DFT results

## triclinic BrINbS2 in P-1, in the NbSe2IBr lattice
HSE06+D3(BJ) results
calculated smallest direct gap: 2.251 eV

## Cs2GeF2Cl4 in I4/mmm
TASK results
calculated smallest direct gap: 4.411 eV

## orthorhombic GeHfO4 in Cmmm, under 10 GPa
MS-B86bl results
calculated smallest direct gap: 2.100 eV

## In4P3As in R3m
LC-ωPBE results
calculated smallest direct gap: 5.316 eV

## trigonal Ba3OS2 in P-3m1, +0.8% [1-100] uniaxial strain
DFT-HSE06 results
calculated smallest direct gap: 3.205 eV
strain energy Es: 0.222 meV/atom
uniaxial stress (tension positive): 0.312 GPa

## tetragonal Cd2GeSe4 in I-42m
CAM-B3LYP+SOC results
calculated smallest direct gap: 4.592 eV

## orthorhombic S3Se2Sn4Sr in Immm
GW (G₀W₀@HSE06) results
calculated smallest direct gap: 0.539 eV

## hexagonal ordered InGa0.5Al0.5O3 in P-6m2, under 5 GPa
PBE0-1/3 results
calculated smallest direct gap: 5.587 eV

## monoclinic HgK2SSe3Sn in Cm
DFT-HSE06 results
calculated smallest direct gap: 1.685 eV

## AlBN2 in Pmn21, -0.5% biaxial strain in the (001) plane
DFT (LDA) results
calculated smallest direct gap: 4.651 eV

## KAgTl2O2 in Cm, on the lattice of KNaTl2O2
DFT-HSE06 results
calculated smallest direct gap: 1.921 eV

## α-Al4C4Si, (0001) biaxial strain, ε = -1.5%
DD-PBE0 results
calculated smallest direct gap: 2.679 eV
measured: unstrained Al4C4Si (hexagonal wurtzite-type Al4C4Si, P63mc): smallest direct gap = 3.2 eV (phase modulated spectroscopic ellipsometry)